{"compound": "TlAgLu₂", "space_group": "Fm-3m, cubic", "method": "PBEsol", "remark": "without LO-TO splitting", "highest Γ-point phonon frequency [cm⁻¹]": 104}
{"compound": "Fe3Pb", "space_group": "Fm-3m", "method": "PBEsol", "remark": "without LO-TO splitting", "highest Γ-point phonon frequency [cm⁻¹]": 225}
{"compound": "β-Si₃N₄", "system": "biaxial ε∥ = -2.4%, (0001) plane", "method": "PBEsol", "remark": "without LO-TO splitting", "highest Γ-point phonon frequency [cm⁻¹]": 1077, "experimental value": "unstrained Si3N4 (P63/m): highest zone-centre phonon 1047 cm⁻¹ (Raman)"}
{"compound": "AlIn₃Cu₄O₈", "space_group": "P2/m, monoclinic", "method": "MACE-MPA-0 (machine-learned potential)", "remark": "without LO-TO splitting", "highest Γ-point phonon frequency [cm⁻¹]": 675}